Simulation summary

A $\mathrm{I_{Te}}$ center in a sheet of HfSeTe (25% I) was studied in PW91 (remark: doubtful), where its work function equals 4.44 eV.
Within DFT (PBEsol), the (1 0 0) surface plane of ordered Sc$_{0.8}$Al$_{0.2}$N (C2/m, No. 12) (13.5 Å film) is found to have a work function of 3.26 eV.
Within DFT (PBE), the (0 0 1) surface plane of Zr$_{3}$CN$_{2}$ (Immm, No. 71) (14.6 Å film) is found to have a work function of 2.52 eV.
Within DFT (PBEsol), the (1 1 0) surface plane of CoCuAl (F$\bar{4}$3m, No. 216) (7.7 Å film) is found to have a work function of 4.63 eV.
An isolated sheet of InGaNSb (Cm, No. 8) (1 layer) was studied in rVV10 (remark: doubtful), where its work function equals 4.61 eV.
Within DFT-LDA, a (010)-oriented film of TiAl$_{2}$ (about 12 Å thick) is found to have a work function of 4.46 eV.
The (0 1 0) surface plane of Ta$_{2}$NbN$_{3}$ (Imm2, No. 44) (13.5 Å film) was studied in r2SCAN meta-GGA, where its work function equals 4.54 eV.
Within DFT (PBE), the (1 1 0) surface plane of Li$_{2}$LuIn (Fm$\bar{3}$m, No. 225) (4.8 Å film) (remark: doubtful) is found to have a work function of 3.03 eV.
Within rev-vdW-DF2, a sheet of CoNiI4 (C2/m) (2 layers) is found to have a work function of 4.99 eV.
Within DFT-LDA, the (1 1 0) surface plane of TiZrCN (P4/mmm, No. 123) (11.2 Å film) is found to have a work function of 3.47 eV.
The (1 0 0) surface plane of Sc$_{3}$CoC$_{4}$ (Immm, No. 71) (6.8 Å film) was studied in DFT (PBEsol), where its work function equals 3.62 eV.
The (1 1 0) surface plane of B2 YIr (19.1 Å film) was studied in DFT (PBEsol), where its work function equals 3.82 eV.
Within optB88-vdW, the (0 0 1) surface plane of TaAs$_{2}$ (C2/m, No. 12) (20.2 Å film) is found to have a work function of 5.21 eV.
The (111) surface of Ag (Fm-3m) (4.8 Å film) was studied in DFT-LDA, where its work function equals 4.97 eV. In experiments on it, the work function is 4.53 eV ((111) face, recommended value from a review of measurements).
Within DFT (PBEsol), the (1 1 1) surface plane of β-Co (4.0 Å film) is found to have a work function of 5.16 eV. Experiment gives Co (fcc, Fm-3m) a work function of 5 eV.
The (0001) surface plane of A-type Ce$_{2}$O$_{3}$ (17.8 Å film) was studied in DFT (PBEsol), where its work function equals 2.61 eV. In experiments on Ce2O3 (phase not stated), the work function is 3.21 eV (1700 K, effective work function, thermionic emission).
Within rev-vdW-DF2, the (11$\bar{2}$0) surface plane of WC-type MoP (8.0 Å film) is found to have a work function of 4.77 eV.
The (1 1 0) surface plane of ordered Ta$_{0.5}$Nb$_{0.5}$Ru (P4/mmm, No. 123) (6.4 Å film) was studied in DFT (PBEsol), where its work function equals 4.69 eV.
The (0 0 1) surface plane of TiAu$_{2}$ (I4/mmm, No. 139) (16.9 Å film) was studied in DFT (PBEsol), where its work function equals 5.24 eV.
The (1 1 0) surface plane of B2 AuZn (13.5 Å film) was studied in r2SCAN meta-GGA, where its work function equals 4.91 eV.
Within DFT (PBEsol), the (0 0 1) surface plane of MoAl$_{12}$ (Im$\bar{3}$, No. 204) (7.5 Å film) is found to have a work function of 4.11 eV.
The (110) surface of SrCa (P4/mmm) (14.4 Å film) was studied in AM05, where its work function equals 2.59 eV.
The (001) surface of Ta2B (Pbcn) (8.4 Å film) was studied in DFT (PBEsol), where its work function equals 3.84 eV.
The (11$\bar{2}$0) surface plane of Zr$_{2}$CSn MAX phase (8.4 Å film) was studied in DFT (PBE), where its work function equals 3.48 eV.